First-principles data

Mn_Mg in anti-bixbyite Mg₃N₂ (1-in-24 replacement) was studied in PBEsol, where its substitution energy E_sub equals 1.68 eV.
A15 V₃Ge was studied in HSE06, where its calculated bandgap energy equals 0.00 eV. In experiments on it, the band gap is 0 eV (a metal, no gap).
Within r²SCAN, the (010) surface of Pd5Ag (Cmmm) (11.7 Å film) is found to have an electron work function of 5.05 eV.
V_Th (q = 0) in thorium iridium silicide (ThIrSi₃) (I4mm) (calculated in a cell of 25 atoms) was studied in r2SCAN+SOC, where its density of states within about 0.4 eV of the Fermi energy equals 0.312 states/eV per atom.